Calculated properties

## Ag<sub>2</sub>Hg<sub>2</sub>P<sub>2</sub>Se<sub>3</sub>S<sub>5</sub> (P1)
DFT-r2SCAN results
average ε<sub>∞</sub>: 7.240
direction-averaged n(0): 2.691

## Mg<sub>2</sub>Cd<sub>2</sub>Hg<sub>2</sub>TeS<sub>5</sub> (C2), -3% uniaxial strain along [010]
DFT-PBEsol results
calculated band gap E<sub>g</sub>: 0.75 eV

## PbMg<sub>4</sub>SeTe<sub>4</sub> (I4/mmm), at 4 GPa
DFT-HSE06 results
calculated minimum vertical band gap: 1.397 eV

## NiAgBi<sub>4</sub> (P4/mmm)
MACE-MPA-0 (machine-learned potential) results
V/N: 27.3 Å³ per atom

## τ-MnAl (P4/mmm)
DFT-HSE06 results
net spin moment: 1.84 Bohr magnetons per atom

## Ga<sub>2</sub>AlB<sub>2</sub>P<sub>5</sub> (R3m), on the lattice of Ga2AlB2As5
DFT-r2SCAN results
average nearest-neighbor distance: 2.214 Å
d<sub>avg</sub> (P site to first-shell neighbours): 2.310 Å

## SrCaAuP (F-43m)
DFT-r2SCAN results
C44: 17.09 GPa
Poisson's ratio ν<sub>H</sub> in the Hill approximation: 0.284
speed of sound (longitudinal, polycrystalline): 3.872 km s⁻¹
v<sub>t</sub> (polycrystal): 2.125 km s⁻¹
Debye temperature Θ<sub>D</sub> from the average sound velocity: 242.3 K

## SnPAsO<sub>6</sub> (P312)
DFT-HSE06 results
electron effective mass m*: 0.41 m0

## MgZn<sub>2</sub>S<sub>2</sub>Te (Imm2)
DFT (LDA) results
electron effective mass m*: 0.15 m0

## Na2HgBr3Cl (Cm)
DFT (LDA) results
V/N: 26.6 Å³ per atom

## Sc<sub>2</sub>RuPt (P4/mmm)
vdW-DF-cx results
formation energy: -1.01 eV per atom

## CsNaIn<sub>2</sub>Br<sub>4</sub> (P2/m)
DFT-HSE06 results
bulk elastic modulus: 14 GPa

## LaCuAu<sub>2</sub> (I4/mmm)
WC+SOC results
average DOS within approximately ±0.2 eV of the Fermi level: 0.415 states/eV per atom
Fermi velocity averaged over the Fermi surface: 6.210 10⁵ m/s

## NiPdZn<sub>2</sub>As<sub>2</sub> (P-4m2), -0.75% uniaxial strain along [100]
DFT-HSE06 results
V/N: 16.1 Å³ per atom

## K<sub>4</sub>Na<sub>2</sub>AsP (P-6m2)
PET-OMat-S+D3(BJ) (machine-learned potential) results
formation energy: -0.37 eV per atom

## CuZn<sub>5</sub> (R32)
DFT-PBEsol results
average DOS within approximately ±0.2 eV of the Fermi level: 0.162 states/eV per atom

## ZrAu<sub>2</sub>Al (Fm-3m)
DFT-r2SCAN results
average DOS within approximately ±0.2 eV of the Fermi level: 0.315 states/eV per atom
Fermi velocity averaged over the Fermi surface: 7.598 10⁵ m/s

## Ti<sub>2</sub>Ir<sub>3</sub>Al (P4/mmm)
BLYP results
average DOS within approximately ±0.2 eV of the Fermi level: 0.618 states/eV per atom

## AgPtCuAl (Pmmm)
DFT-PBEsol results
minimum optical phonon frequency ω<sub>min</sub> at the Γ point (imaginary modes negative): 89.12 cm-1

## Ti<sub>5</sub>W (Cmmm)
OFR2 results
average DOS within approximately ±0.2 eV of the Fermi level: 1.450 states/eV per atom

## GaAlTeS (P3m1), -0.8% biaxial strain in the (0001) plane
HSE06+D3(BJ) results
calculated minimum vertical band gap: 1.619 eV

## Lu<sub>2</sub>AlInO<sub>6</sub> (P2<sub>1</sub>/c)
DFT-r2SCAN results
mean distance d<sub>avg</sub> of the 6 nearest atoms from the Lu site: 2.297 Å

## Ta<sub>3</sub>W<sub>2</sub>Co (P4/mmm), on the lattice of Ta3W2Mo
DFT-r2SCAN results
average nearest-neighbor distance: 2.777 Å
mean distance d<sub>avg</sub> of the 8 nearest atoms from the Co site: 2.749 Å

## HfRuGa5 (P4/mmm)
DFT-PBEsol results
resistivity ρ at 300 K: 21.6 μΩ cm

## In<sub>3</sub>Ga (Pm-3m), on the lattice of In3Sn
DFT-HSE06 results
remark: doubtful
average DOS within approximately ±0.2 eV of the Fermi level: 0.527 states/eV per atom
Fermi velocity averaged over the Fermi surface: 11.72 10⁵ m/s

## AgZrRuRh (F-43m)
DFT-r2SCAN results
density: 10.30 g cm⁻³
average nearest-neighbor distance: 2.764 Å
lattice parameter a: 6.382 Å
mean distance d<sub>avg</sub> of the 8 nearest atoms from the Ag site: 2.764 Å

## delafossite ScCuO<sub>2</sub> (R-3m)
DFT (LDA) results
calculated band gap E<sub>g</sub>: 2.18 eV
experiment: optical gap 3.88 eV (3-layer polytype, powder, UV-vis absorption spectra)

## Zn3HgS4 (P-43m)
DFT-HSE06 results
V/N: 21.3 Å³ per atom

## LiCdAlTe3 (Cm)
DFT-r2SCAN results
electron effective mass m*: 0.22 m0

## Li<sub>2</sub>AgPS<sub>4</sub> (I-42m)
DD-RSH-CAM results
calculated band gap E<sub>g</sub>: 4.00 eV

## HfTaAlC (P-6m2)
DFT-PBEsol results
bulk elastic modulus: 176 GPa

## Cs4Cu4Te3Se (Cm), -4.5% uniaxial strain along [100]
DFT-PBEsol results
energy relative to the unstrained structure: 4.339 meV atom⁻¹
applied uniaxial stress (σ > 0 for tension): -0.759 GPa